Calculated properties

| Crystal | Symmetry | Case | Functional | Remark | Result | experiment |
|---|---|---|---|---|---|---|
| Zr<sub>2</sub>SOH<sub>2</sub>Br<sub>2</sub> | Pm | - | MACE-MPA-0+D3(BJ) (machine-learned potential) | without LO-TO splitting | highest Γ-point phonon frequency 1335 cm-1 | - |
| MnSeO<sub>4</sub> | Cmcm | -0.75% biaxial strain parallel to (001) | revTPSS | - | magnetization M 0.83 Bohr magnetons per atom | - |
| SnSc<sub>3</sub>C<sub>2</sub> | P6<sub>3</sub>/mmc | - | GGA-PBEsol | - | electronic density of states near the Fermi level (within about 0.4 eV) 0.567 states/eV per atom; G<sub>Hill</sub> 42.53 GPa; Young's modulus (Voigt–Reuss–Hill average) 111.9 GPa; c<sub>11</sub> 167.3 GPa; c<sub>12</sub> 122.4 GPa; c<sub>13</sub> 39.27 GPa | - |
| CuPtF<sub>4</sub> | Immm | under uniaxial strain of -1.5% in the [100] direction | GGA-PBEsol | - | magnetization M 0.08 Bohr magnetons per atom | - |
| GaHgBr<sub>4</sub> | P-1 | +4.5% biaxial strain parallel to (001) | GW (G₀W₀@PBE) | - | theoretical direct band gap 4.274 eV | - |
| MnCdSe<sub>2</sub> | Cm | - | vdW-DF-cx+U | - | electron effective mass m* 0.13 m_0 | - |
| Hf2Zr3Se4Te6 | Cm | - | rev-vdW-DF2 | - | cell volume per atom 28.2 Å³/atom | - |
| TaO2 | I41/a | - | HSE | without LO-TO splitting | highest Γ-point phonon frequency 838 cm-1 | - |
| Co<sub>10</sub>WNb | P312 | - | optPBE-vdW | - | formation energy per atom 0.03 eV atom⁻¹ | - |
| SrP<sub>2</sub> | P2<sub>1</sub>/m | - | GGA-PBEsol | - | electronic density of states near the Fermi level (within about 0.4 eV) 0.219 states/eV per atom | - |
| Al<sub>4</sub>SrBaO<sub>8</sub> | P-31m | - | SevenNet-l3i5 (machine-learned potential) | without LO-TO splitting | highest Γ-point phonon frequency 904 cm-1 | - |
| Sn<sub>4</sub>Ag<sub>3</sub>Ni<sub>5</sub>Zr<sub>4</sub> | P-43m | - | r²SCAN | - | electronic density of states near the Fermi level (within about 0.4 eV) 0.352 states/eV per atom | - |
| PtCoFeV | Pmmm | - | GGA-PBEsol | doubtful | compression modulus 232 GPa | - |
| LiBGeO<sub>4</sub> | I-4 | (110)-plane biaxial strain: +1%, cell clamped out of plane | GGA-PBEsol | - | mean nearest-neighbour (NN) spacing 1.596 Å; shortest Li nearest-neighbour distance 2.006 Å; first-shell Li bond distance (max.) 2.016 Å | - |
| InNbF<sub>3</sub> | Pm-3m | lattice parameters set to VInF<sub>3</sub> values | TASK | doubtful: a missing or small moment may come from starting with too little spin, or none | electronic density of states near the Fermi level (within about 0.4 eV) 1.006 states/eV per atom | - |
| PbLi<sub>2</sub>Si | F-43m | - | rSCAN | - | electronic density of states near the Fermi level (within about 0.2 eV) 0.317 states/eV per atom; average Fermi velocity 6.221 10⁵ m/s | - |
| TeAsI | C2 | - | r²SCAN+D3(BJ) | - | formation energy per atom -0.16 eV atom⁻¹ | - |
| Ge<sub>6</sub>TeSe<sub>3</sub>S<sub>2</sub> | P1 | -1% biaxial strain parallel to (001) | HSE | - | theoretical direct band gap 0.348 eV | - |
| Mg4PdAg2 | R-3m | - | MS2 | doubtful: it includes the strain energy of another functional's geometry | formation energy per atom -0.29 eV atom⁻¹ | - |
| SnSrO<sub>3</sub> | Imma | - | PBEsol+D3(BJ) | - | electron effective mass m* 0.35 m_0 | - |
| AlAu<sub>2</sub>Zr | P6<sub>3</sub>/mmc | -0.8% biaxial strain parallel to (0001) | r²SCAN | - | lattice constant a 4.386 Å; c lattice constant 8.801 Å; theoretical density 11.60 g/cm³; mean nearest-neighbour (NN) spacing 2.714 Å; shortest Zr nearest-neighbour distance 2.899 Å; first-shell Zr bond distance (max.) 2.989 Å | - |
| MnN | I4/mmm | - | DFT-LDA | - | electronic density of states near the Fermi level (within about 0.4 eV) 0.777 states/eV per atom; maximum local spin moment 2.342 μ_B; magnetocrystalline anisotropy energy (positive for an easy axis) 0.079 meV atom⁻¹; K<sub>MCA</sub> (> 0 for an easy axis) 1.573 MJ/m³; orbital moment m<sub>orb</sub> of the most strongly magnetic element -0.002 μ_B | MnN (theta-MnN, tetragonally distorted NaCl type, I4/mmm): ordered moment = 3.3 μB (for Mn, 300 K, neutron powder diffraction) |
| Ni2Te | P63/mmc | - | DFT-LDA | - | theoretical VBM–CBM gap 0.00 eV | - |
| AlBNSb | P3m1 | at 4 GPa | DFT-LDA | - | electronic density of states near the Fermi level (within about 0.4 eV) 0.155 states/eV per atom | - |